compound	space group	system	lab value	method	remark	result
CdAsP(112)	I2₁2₁2₁	-	-	r2SCAN	-	surface energy 0.56 J/m2
LuNbC2	R-3m	-	-	Ziman's formula (on r²SCAN's electron-phonon coupling, with PBEsol's spin-orbit correction)	-	rise of the phonon-limited resistivity with temperature at 300 K in r2SCAN, with any correction for spin-orbit coupling 0.434 % per K
HfN	P63/mmc	-	HfN (Fm-3m): volume = 11.53 Å³/atom (diffraction)	r2SCAN	-	volume 11.6 Å³/atom
Li₂TiTeO₆	P2/c	-	-	r²SCAN with independent particles and HSE06's gap	-	Abbe number 29.1; spread of the onset of absorption between polarisations 0.40 eV; electronic permittivity by independent particles 3.88; limiting solar efficiency of a film 500 nm thick 0.0 %; absorption coefficient at 589 nm 0.00 per μm
Tc₅Si(112̄)	C2/m	-	-	r2SCAN	-	work function 4.81 eV
Y₃TaO₇	C222₁	-	-	r²SCAN+rVV10	-	net magnetic moment 0.00 μB/atom
Ni₂N	P4/mmm	-	-	r2SCAN	-	phonon-limited resistivity at 300 K along the best direction in r2SCAN, with any correction for spin-orbit coupling 22.68 μΩ cm
BaIn	Cmcm	start: r²SCAN	-	G0W0@r²SCAN	-	lifetime of electrons at 2 eV by G0W0 3.28 fs; inelastic mean free path of electrons at 2 eV by G0W0 1.7 nm; lifetime of holes at 2 eV by G0W0 1.3 fs; inelastic mean free path of holes at 2 eV by G0W0 0.6 nm; inelastic mean free path of electrons at 5 eV by G0W0 0.6 nm
Li₅VSi₂O₈	C2	-	-	Boltzmann equation in r²SCAN+U	without scattering by spins	ratio of the best direction's lattice thermal conductivity to the worst's at 300 K by the Boltzmann equation in r2SCAN+U 1.17; lattice thermal conductivity in its worst direction at 300 K by the Boltzmann equation in r2SCAN+U 4.95 W/(m K); mean lattice thermal conductivity in r2SCAN+U at 300 K 5.27 W/(m K)
Ba2PrOsO6	C2/m	(11-1) surface	-	r2SCAN	-	surface energy 1.06 J/m2
ScMo	Pm-3m	-	-	r2SCAN	-	formation energy 0.43 eV/atom
Sr₅Bi₂Te₂S₆	P3̄m1	-	-	r2SCAN	-	density 4.88 g/cm³; energy above competing phases 8 meV/atom; cohesive energy 4.13 eV/atom